First-principles data

* Y2ScInN4 [R3m]: DFT (PBEsol) incompressibility 182 GPa
* AgAl3(001) surface [C2/m], 9.6 Å thick film: EAM (force field) surface energy 1.03 J m⁻²
* RbK3Hg2O4 [Amm2]: DFT (PBE) (remark: doubtful) conduction-band effective mass 0.81 m_0
* Sb2SeTe2 [R3m], sheet, 2 monolayers: PBE+D3 (remark: doubtful) electron affinity (EA) 4.05 eV
* rock-salt potassium fluoride(001) surface, 8.1 Å thick film: PBE0@PBE E_vac − E_VBM 8.18 eV [expt.: KF (Fm-3m): ionisation energy 10.44 eV (photoelectric threshold)]
* titanium nitride(001) surface, 16.8 Å thick film: DFT (PBEsol) average nearest-neighbor distance 2.071 Å, slab thickness between the outermost nuclei 14.84 Å, minimum distance between any two atoms 1.981 Å
* SrPtAs(11-20) surface [P6_3/mmc], 10.7 Å thick film: DFT (PBE) average DOS within approximately ±0.4 eV of the Fermi level 0.603 states/eV per atom
* 3R-WS2 [R3m], sheet, 3 layers: HSE06 hybrid DFT (remark: doubtful) E_vac − E_VBM 5.42 eV [expt.: WS2 (R3m): ionisation energy 5.74 eV (film, 1 layer)]